DFT results

Task: estimate the r²SCAN result for orthorhombic Al2InN3 in Cmc21 (+0.75% uniaxial strain along [001]).
Answer: longest distance from In to its first shell of neighbours 2.158 Å and mean transverse strain -0.163 %

In the lab, Co (Fm-3m) shows a saturation moment per atom of 1.7 μB (close-packed cubic).
Q: What does optB86b-vdW give for face-centered cubic Co?
A: The magnetic moment is 1.62 μB/atom.

Q: What does PBE+D3(BJ) give for InVP2I2 in P-6m2 (+1% biaxial strain in the (0001) plane)?
A: The density of states within about 0.2 eV of the Fermi level is 0.467 states/eV per atom, the energy relative to the unstrained cell is 1.901 meV/atom and the mean in-plane stress, positive in tension is 1.245 GPa.

Q: What does DFT-LDA give for SnGe2Te3 in C2/m?
A: The formation energy is -0.11 eV/atom.

Experiment gives ZnGeAs2 (I-42d) a band gap of 1.15 eV.
Task: estimate the r2SCAN+D3(BJ) result for chalcopyrite ZnGeAs2.
Answer: computed band gap 0.33 eV

Task: estimate the r²SCAN result for Nb2RuCu in P4/mmm (-3% uniaxial strain along [001]).
Answer: lattice constant a 3.046 Å, lattice constant c 6.625 Å, density 9.464 g/cm³, mean distance to the nearest neighbour 2.715 Å, shortest distance from Cu to its first shell of neighbours 2.714 Å and longest distance from Cu to its first shell of neighbours 3.046 Å

Measurements on PtTe2 (P-3m1) find a volume of 24.43 Å³/atom (diffraction).
Q: What does r2SCAN+rVV10 give for moncheite (PtTe2)?
A: The volume is 25.1 Å³/atom.

Task: estimate the PBE+U result for tetragonal MnLaKO4 in P4/nmm.
Answer: largest spin moment on one atom 3.060 μB

Task: estimate the GGA-PBEsol result for rhombohedral CdCaF4 in R-3m (remark: doubtful: it includes the strain energy of another functional's geometry).
Answer: formation energy -3.06 eV/atom

Task: estimate the GGA-PBE result for trigonal AlGa3In2N6 in P3m1 (-0.8% biaxial strain in the (11-20) plane).
Answer: lattice constant a 3.304 Å, lattice constant c 16.18 Å, density 5.928 g/cm³, mean distance to the nearest neighbour 1.971 Å, shortest distance from N to its first shell of neighbours 1.889 Å and longest distance from N to its first shell of neighbours 2.188 Å

Q: What does MACE-MPA-0 (machine-learned potential) give for tetragonal NbPbSr2O6 in P4mm?
A: The volume is 16.2 Å³/atom.

Q: What does DFT-LDA give for monoclinic Ge4S2SeTe in Pm (+2% biaxial strain in the (001) plane, other dimensions held)?
A: The hole mass (harmonic mean over directions) is 0.370 m_e and the mean in-plane stress, positive in tension is 2.007 GPa.

Q: What does r²SCAN give for WSn2 in P6422?
A: The volume is 19.4 Å³/atom.

Task: estimate the GGA-PBE result for tetragonal Hf4Co4Si7 in I4/mmm (+3% biaxial strain in the (001) plane).
Answer: strain normal to the (001) plane -1.307 %

Task: estimate the PET-OMat-S (machine-learned potential) result for monoclinic WTaTiSi6 in P2 (-3% uniaxial strain along [001]).
Answer: volume 13.8 Å³/atom

Task: estimate the DFT-LDA result for hexagonal Al3Ni2Y in P6/mmm.
Answer: volume 15.0 Å³/atom

In the lab, unstrained ZrO2 (baddeleyite, P21/c) shows a size of the birefringence of 0.07 (single crystal, at 589 nm). In the lab, unstrained ZrO2 (cubic, Fm-3m) shows a refractive index of 2.17. In the lab, unstrained ZrO2 (phase not stated) shows an electronic permittivity of 4.8 (from refractive index squared).
Task: estimate the GGA-PBEsol result for ZrO2 in I41/amd (on the lattice of TiO2).
Answer: lowest optical phonon at the zone centre (negative if imaginary) -222.4 cm⁻¹, mean electronic relative permittivity 4.610, long-wavelength refractive index (mean over directions) 2.147 and birefringence (extraordinary less ordinary index) -0.112

Task: estimate the PET-MAD-S 1.6 (machine-learned potential) result for orthorhombic VTa3Se10 in Amm2.
Answer: lowest optical phonon at the zone centre (negative if imaginary) -39.40 cm⁻¹

Task: estimate the r²SCAN result for tetragonal PbLiP in P42/mmc.
Answer: computed band gap 0.00 eV

In experiments on SnO2 (P42/mnm), the shear modulus is 101.8 GPa (cassiterite (rutile structure), 298 K, isotropic average), the Young's modulus is 233 GPa, the C11 is 262 GPa (single crystal, ultrasonic pulse superposition), the C12 is 177 GPa (single crystal, ultrasonic pulse superposition) and the C13 is 156 GPa (single crystal, ultrasonic pulse superposition).
Q: What does PBE+D3(BJ) give for rutile SnO2?
A: The shear modulus (Hill average) is 85.10 GPa, the Young's modulus (Hill average) is 220.7 GPa, the elastic constant C11 is 218.0 GPa, the elastic constant C12 is 154.4 GPa and the elastic constant C13 is 133.9 GPa.

In experiments on Ga2O3 (β, C2/m), the band gap is 4.6 eV.
Q: What does GGA-PBEsol give for monoclinic Ga2O3 in C2/c?
A: The computed band gap is 2.48 eV.

Task: estimate the PW91 result for tetragonal Al2CoRu in I4/mmm (+2% uniaxial strain along [100]).
Answer: volume 12.9 Å³/atom

Task: estimate the vdW-DF-cx result for rhombohedral Ni3ISn2N in R3m.
Answer: density of states within about 0.2 eV of the Fermi level 0.467 states/eV per atom

Task: estimate the RPBE result for CuHf in Pm-3m.
Answer: formation energy -0.07 eV/atom

Q: What does GGA-PBE give for orthorhombic Zr3HfSi8 in Amm2 (remark: doubtful: it includes the strain energy of another functional's geometry)?
A: The formation energy is -0.63 eV/atom.

Experiment gives Sn4SSe3 (alloy, Pnma) a band gap of 0.94 eV (300 K).
Q: What does GGA-PBE give for monoclinic Sn4SSe3 in Pm?
A: The computed smallest direct gap is 0.727 eV.

Task: estimate the GGA-PBEsol result for tetragonal NiCo5Ta2Ti2 in P4mm.
Answer: volume 12.7 Å³/atom

Task: estimate the r²SCAN result for monoclinic Sn2CO6 in C2 (remark: doubtful: it includes the strain energy of another functional's geometry).
Answer: formation energy -1.37 eV/atom

In experiments on InGaO3 (P63/mmc) at ambient pressure, the volume is 11.42 Å³/atom (diffraction).
Q: What does GGA-PBEsol give for monoclinic InGaO3 in C2/m (at 2 GPa)?
A: The volume is 11.4 Å³/atom.

Experiment gives unstrained Cr2Se3 (R-3) a volume of 19.49 Å³/atom (diffraction).
Task: estimate the SevenNet-l3i5 (machine-learned potential) result for rhombohedral Cr2Se3 in R-3 (+2.4% biaxial strain in the (0001) plane).
Answer: volume 21.0 Å³/atom

Q: What does r²SCAN give for orthorhombic Al2ZnS2Se2 in Cmm2 (remark: doubtful: it includes the strain energy of another functional's geometry)?
A: The formation energy is -1.08 eV/atom.

Task: estimate the r2SCAN+rVV10 result for Heusler InAu2La (remark: doubtful: it includes the strain energy of another functional's geometry).
Answer: formation energy -0.77 eV/atom